[vdW-DF-cx] Pd2Ga (Pnma, No. 62): energy of formation = -0.6 eV/atom; vs measured: formation enthalpy = -193 kJ/mol (give or take 0.021, by high-temperature direct synthesis calorimetry)